Computed values

Q: What does BEEF-vdW give for Ga2SiS(1 1 0) (space group I-42d, no. 122) (film thickness 5.9 Å)?
A: The theoretical energy gap is 0.4 eV.

Task: estimate the HSE06 result for Ca2Pd2Bi(1 0 0) (space group P4/mbm, no. 127) (film thickness 7.8 Å) (remark: doubtful).
Answer: DOS near E_F (about ±0.2 eV) 0.261 states/eV per atom

Task: estimate the r2SCAN result for Ga_In in BaCu2InS4 (space group I-42m, no. 121) (on 1 of 4 sublattice sites).
Answer: substitutional energy -0.3 eV

Q: What does r2SCAN give for a neutral Se vacancy (site 2 of 2) in Y6Ge2Se3S (space group P-1) (36-atom cell)?
A: The average outward movement of the atoms coordinating the defect site is -0.001 angstrom and the maximum atomic displacement in the host lattice is 0.039 angstrom.

Task: estimate the r2SCAN result for SrUO4(11-20) (space group R-3m, no. 166) (film thickness 7.8 Å).
Answer: ionisation energy 5.0 eV

Q: What does GW (G0W0@HSE06) give for zinc blende BAs?
A: The theoretical largest eigenvalue gap in the neighborhood of the Fermi level is 1.932 eV and the theoretical highest occupied to lowest unoccupied eigenvalue gap is 1.932 eV.
Measurements on it find a band gap of 1.82 eV (cubic (zinc blende), single crystal, 300 K, UV-visible absorption).

Task: estimate the PBEsol result for CaMnSb2(1 0 0) (space group P4/nmm, no. 129) (film thickness 10.7 Å) (remark: not the ground state).
Answer: magnetic moment 0.7 Bohr magnetons per atom

Task: estimate the TM result for IrNi(1 0 0) (space group I4_1/amd, no. 141) (film thickness 3.6 Å).
Answer: electron work function 5.3 eV